MoNiCuAl in F-43m (in the unit cell of TiNiCuAl) was studied in AM05+SOC, where its electronic DOS in a window of about ±0.2 eV centered on the Fermi energy equals 1.269 states/eV per atom, its highest spin moment of any atom equals 0.349 μ_B and its maximum absolute m_orb over all atomic sites equals 0.012 μ_B.
Cu2InGaSe2S2 in Fmm2 (-1.5% [010] uniaxial strain) was studied in DFT (r2SCAN), where its strain energy Es equals 1.460 meV per atom and its uniaxial stress σ (positive in tension) equals -1.458 GPa.
Sr3Al2P4 in C2/c was studied in DFT-PBEsol (remark: doubtful), where its relative permittivity εr (electronic contribution, averaged over directions) equals 8.593 and its static refractive index n(0) averaged over directions equals 2.931.
α-CdP2 was studied in PBEsol+D3, where its volume per atom equals 22 Å3/atom. As measured, it has a volume of 23.07 Å³/atom (diffraction).
NiGa2Al6 in P-62m was studied in r²SCAN+rVV10 (remark: doubtful: it includes the strain energy of another functional's geometry), where its formation energy per atom equals -0.2 eV per atom.
Within rev-vdW-DF2, ordered Ti0.5Zr0.5B in Amm2 (in the unit cell of TiTaB2) is found to have an electronic DOS in a window of about ±0.2 eV centered on the Fermi energy of 0.676 states/eV per atom and a Fermi-surface average of vF of 3.308 10⁵ m/s.
Within PBEsol+DMFT, V3Co6ZnGa2 in Immm is found to have a maximum dynamically screened moment of a d shell in the paramagnetic state of 0.531 μ_B, a largest equal-time local magnetic moment of any d shell of 1.838 μ_B and a ratio of the quasiparticle effective mass to the band mass of 1.896.
Nb2WTiC4 in Cm was studied in DFT-PBEsol (remark: doubtful), where its bulk resistivity at room temperature equals 192 μΩ·cm.